Simulation summary

- PbMgSeTe (R3m): LDA (remark: without LO-TO splitting) maximum zone-center phonon frequency (no LO-TO splitting) 205 cm^-1
- cubic Li3Sb, +0.8% uniaxial strain along [110]: PBE calculated smallest direct gap 2.415 eV [measured: Li3Sb (Fm-3m): smallest direct gap 3.1 eV (film, optical)]
- zinc-blende CdSe (F-43m), +2.4% biaxial strain in the (111) plane: LDA electron band mass 0.05 m_0 [measured: CdSe (F-43m): electron mass 0.119 m_e (film, doped, 10.5 nm, 4.2 K, cyclotron resonance)]
- In2AlN3 (I-4m2), +1.2% uniaxial strain along [001]: PBEsol lowest q = 0 optical phonon frequency ν_opt (minus sign if imaginary) 101.2 cm^-1, average lattice thermal conductivity at room temperature 70.48 W m-1 K-1, in-plane (⊥ c) lattice thermal conductivity at room temperature 81.85 W m-1 K-1, average lattice thermal conductivity of the isotopically pure crystal at room temperature 71.06 W m-1 K-1
- Sc2GaN3 (I4/mmm), -3% uniaxial strain along [001]: PBEsol cell parameter a 3.151 Å, cell length c 12.74 Å, mass density 5.295 g/cm^3, nearest-neighbor distance averaged over all atoms 2.084 Å, d_min(Sc–first shell) 2.085 Å, distance from scandium to the furthest atom in its first coordination sphere 2.228 Å
- PtCuAl (Imm2): LDA B0 200 GPa
- CsCl-type CaPd (Pm-3m): PBEsol electron-phonon coupling constant λ 0.142, electron mean free path (EMFP) at room temperature 21.37 nm
- B2 RhAl, -1% uniaxial strain along [111]: LDA bulk resistivity × MFP, basal plane 16.53 10⁻¹⁶ Ω m², ρ0λ along c 16.95 10⁻¹⁶ Ω m², energy difference ΔE with respect to the unstrained lattice 1.387 meV atom⁻¹, uniaxial normal stress (compression negative) -3.291 GPa
- Hf2Ge (I4/mcm), +2.4% biaxial strain in the (001) plane, other dimensions held: PBEsol energy difference ΔE with respect to the unstrained lattice 22.23 meV atom⁻¹, average of the two in-plane principal stresses (tension taken as positive) 7.455 GPa
- ZrPtGe (F-43m): LDA elastic stiffness c44 81.26 GPa, Poisson's ratio (Voigt–Reuss–Hill average) 0.325, vL (polycrystal) 4.938 km/s, polycrystalline transverse sound velocity 2.517 km/s, Debye temperature from elastic constants 315.7 K
- matlockite PbFCl: PET-OMAD-S (machine-learned potential) elastic stiffness c44 18.92 GPa, Poisson's ratio (Voigt–Reuss–Hill average) 0.338, vL (polycrystal) 3.315 km/s, polycrystalline transverse sound velocity 1.639 km/s, Debye temperature from elastic constants 202.3 K
- ordered NaBr0.25Cl0.75 (Pm-3m): PBEsol vL (polycrystal) 4.216 km/s, polycrystalline transverse sound velocity 2.403 km/s, Debye temperature from elastic constants 279.9 K
- hcp Cd, +1.6% uniaxial strain along [0001]: PBEsol mean atomic volume 21.4 Å3/atom [measured: unstrained Cd (P63/mmc): volume 21.59 Å³/atom (diffraction)]
- ordered Sc0.5In0.5N (R3m): PBEsol lowest q = 0 optical phonon frequency ν_opt (minus sign if imaginary) 106.1 cm^-1, direction-averaged optical dielectric constant 7.105, mean long-wavelength refractive index 2.666
- hexagonal MgB2, -2.4% biaxial strain in the (11-20) plane, other dimensions held: r2SCAN density of electronic states g(E) within roughly 0.2 eV on either side of the Fermi level 0.214 states/eV per atom, mean Fermi velocity ⟨vF⟩ 8.874 10⁵ m/s, direction-averaged Drude plasma frequency 7.352 eV, product of resistivity and electron mean free path, averaged over directions 8.794 10⁻¹⁶ Ω m², energy difference ΔE with respect to the unstrained lattice 14.44 meV atom⁻¹, average of the two in-plane principal stresses (tension taken as positive) -10.73 GPa [measured: MgB2 (P6/mmm): plasma energy 6.3 eV (roughly, along c, from the spectral weight below 1.7 eV, at room temperature, by ellipsometry and reflectivity, on a single crystal)]
- NbRh (P63/mmc): PW91 density of electronic states g(E) within roughly 0.2 eV on either side of the Fermi level 0.835 states/eV per atom, mean Fermi velocity ⟨vF⟩ 4.051 10⁵ m/s
- Zr2Ni (I4/mcm), at 1.5 GPa: PBEsol ΔV/V0 -1.127 %
- NbAlC (P4/nmm): PET-MAD-S 1.6 (machine-learned potential) (remark: without LO-TO splitting) maximum zone-center phonon frequency (no LO-TO splitting) 733 cm^-1
- InYAl2N4 (I-4): PBEsol electron band mass 0.25 m_0
- ordered Al0.5In0.5Sb (P-4m2): PBEsol B0 48 GPa
- ordered Sc0.5Ga0.5N (R-3m), at 8 GPa: TASK calculated VBM–CBM gap 2.23 eV
- BaAlGeH (P3m1), +1.6% uniaxial strain along [0001], other dimensions held: r2SCAN calculated VBM–CBM gap 0.99 eV
- CoAuAl2 (Fm-3m): PBEsol lowest q = 0 optical phonon frequency ν_opt (minus sign if imaginary) 108.0 cm^-1
- RbScS2 (R-3m): PBEsol calculated smallest direct gap 2.449 eV
- tetragonal TlInSe2: LDA (remark: without LO-TO splitting) maximum zone-center phonon frequency (no LO-TO splitting) 235 cm^-1
- cubic AlAs: r2SCAN harmonic average of the effective mass of holes over crystal directions 0.266 m_0
- PtAl2 (P-3m1): PBEsol bulk resistivity at room temperature 8.2 μΩ-cm
- 2H-AlN, -1% biaxial strain in the (0001) plane: PBE harmonic average of the effective mass of holes over crystal directions 0.764 m_0, energy difference ΔE with respect to the unstrained lattice 3.133 meV atom⁻¹, average of the two in-plane principal stresses (tension taken as positive) -4.680 GPa
- BaSr2Al3Si3H3 (R3): LDA vL (polycrystal) 5.704 km/s, polycrystalline transverse sound velocity 3.516 km/s, Debye temperature from elastic constants 436.1 K
- Cd2HgS2Se (I-4m2): Stillinger-Weber (force field) B0 61 GPa
- HfWVC2 (R3m): PBEsol mean atomic volume 11.8 Å3/atom
- ScAuGa (P63mc): r2SCAN mass density 9.422 g/cm^3, nearest-neighbor distance averaged over all atoms 2.681 Å, cell parameter a 4.393 Å, cell length c 6.573 Å, average of the 10 shortest interatomic distances from the Ga site 2.876 Å